First-principles data

LaBiInS$_{4}$Cl (No. 8) by r2SCAN -> CBM effective mass 0.49 mₑ
TaSi2 (Cmcm) by MS0 -> ΔE$_{f}$ -0.04 eV/atom; vs experiment: TaSi2 (hexagonal, P6222): formation enthalpy -119.2 kJ/mol
2H-vanadium(IV) telluride by rVV10 -> lowest optical-branch frequency at the BZ center (negative for an imaginary mode) 21.21 1/cm
Ta3Sn (Pm-3n), -2.4% biaxial strain in the (001) plane by HSE06 -> average volume per atom 17.9 A^3/atom; vs experiment: unstrained Ta3Sn (Pm-3n): volume 18.36 Å³/atom (diffraction)